Calculated properties

1. 2H delafossite AgAlO2: LC-ωPBE computed maximum gap around the Fermi energy 8.453 eV, computed energy separation between the highest filled and lowest empty states 8.453 eV; vs expt.: AgAlO2 (Pna21): optical gap 2.95 eV (at an unstated temperature, on a powder)
2. ZrNbGa [I4/mmm]: DFT (PBEsol) cell volume per atom 18 A^3/atom
3. FeCoAu4 [Pm]: BEEF-vdW electronic DOS in a window of about ±0.4 eV centered on the Fermi energy 0.717 states/eV per atom, degree of spin polarisation around E_F -59.47 %, maximum site-projected spin moment 2.967 μ_B
4. Cr2PdTe6 [P-31m], 2D sheet, layer count 2: HSE06 hybrid DFT magnetic moment 0.6 μB per atom